Computed values

1. rock-salt ZrN [Fm-3m], (110) surface, 9.8 Å film: PBE E_vac − EF 2.78 eV; vs expt.: ZrN (Fm-3m): work function 3.9 eV
2. ordered Sc0.25In0.25Al0.5N [I-4], at a (001) biaxial strain of -1%: PBE calculated widest gap in the density of states around EF 2.745 eV, calculated HOMO-LUMO gap 2.745 eV
3. AuCd, (11-20) film, about 8 Å thick, with Tl for the outermost Cd: PBEsol E_vac − EF 4.12 eV
4. ordered Sc0.75In0.25N [R-3m], (11-20) surface, slab thickness = 4.9 Å: LDA (remark: doubtful: it includes the strain energy of another functional's geometry) surface energy γ 3.00 J m-2
5. ordered Hf0.5Zr0.5O2 [Pmmn]: PBE0@PBE calculated band gap 6.97 eV
6. Rb12IClBr10 [C2/m]: PET-MAD-S 1.6 (machine-learned potential) compression modulus 16 GPa
7. ordered Cd0.5Zn0.5O [P3m1], (11-20) surface, slab thickness = 3.4 Å: PBE+D4 (remark: doubtful: it includes the strain energy of another functional's geometry) surface energy γ 0.80 J m-2
8. ordered ScIn0.5Ga0.5O3 [P-3m1]: PBE a-axis lattice constant 3.402 Å, c 12.59 Å
9. ordered Hf0.25Ti0.5Zr0.25S2 [P2/m], As substituting for S (AsS) (next to 2 Hf and 1 Ti), doped with 6.25% arsenic: vdW-DF-cx (remark: doubtful) total spin magnetic moment of the cell 0.333 μB, highest spin moment of any atom 0.108 μB
10. W2Cr2CN [P4mm], neutral C-on-N antisite, 24-atom cell: PBE density of states within about 0.4 eV of the Fermi energy 0.471 states/eV per atom
11. CrGeTe2 [Pnnm], (100) surface, slab thickness = 13.6 Å: PBE surface energy γ 0.30 J m-2
12. ordered Mg0.5Cd0.5Te [P3m1]: r2SCANh calculated widest gap in the density of states around EF 2.456 eV, calculated HOMO-LUMO gap 2.456 eV
13. HgZn2SeTe2 [P3m1], neutral antisite Hg on the Te sublattice (HgTe) (next to 4 Zn), 24-site supercell, all Δμ = 0 relative to the elemental phases: PBE (remark: doubtful: it includes the strain energy of another functional's geometry) defect formation energy 2.33 eV
14. Ga2AlAs3 [P3m1]: PBEsol a-axis lattice constant 4.024 Å, c 19.69 Å
15. MoSiC2 [P3m1], Nb substituting for Mo (NbMo), doped with 11.1% niobium: r2SCAN a-axis lattice constant 3.121 Å, c 5.541 Å, average distance from the impurity site to the 4 nearest atoms 2.108 Å, volume change per atom 0.600 %
16. RhIrO4 [Cmmm]: PBE density of states within about 0.4 eV of the Fermi energy 0.517 states/eV per atom
17. monoclinic iron phosphate: PBE highest spin moment of any atom 4.172 μB; vs expt.: FePO4 (Pnma): ordered moment 4.15 μB (for Fe, at 2 K, by neutron diffraction, on a powder)
18. CaCu2SnSe4 [I-4], Zn substituting for Cu (ZnCu) (site 1 of 2), 1-in-8 replacement: PBEsol substitution energy E_sub -0.41 eV
19. KTaO3 [P4/mmm], N substituting for O (site 1 of 2), under -1% of biaxial strain in the (001) plane, 1 in 18: PBE0@PBE calculated HOMO-LUMO gap 2.455 eV, total spin magnetic moment of the cell 1 μB, highest spin moment of any atom 0.241 μB
20. BiSb5Se3Te6 [Cm], isolated sheet, 1L nanosheet: r2SCAN+rVV10 cleavage energy Ecl 0.30 J m-2
21. L10 PtPd, neutral antisite Pt on the Pd sublattice (PtPd), -0.75% biaxial strain in the (001) plane, 32-atom supercell: PBE (remark: doubtful) density of states within about 0.4 eV of the Fermi energy 1.554 states/eV per atom
22. La2Au3Sb [Pmm2], neutral Sb vacancy, under +1% of biaxial strain in the (001) plane (on the ordered crystal's own axes), 24-atom cell: PBE density of states within about 0.4 eV of the Fermi energy 0.614 states/eV per atom
23. MgBiSbO6 [P42nm]: r2SCAN+D3(BJ) mean atomic volume 11.8 Å3/atom
24. low quartz (silica), (0001) surface, slab thickness = 5.4 Å: PBEsol calculated band gap 3.47 eV; vs expt.: bulk SiO2 (quartz, P3121): band gap 9.0 eV (approximate)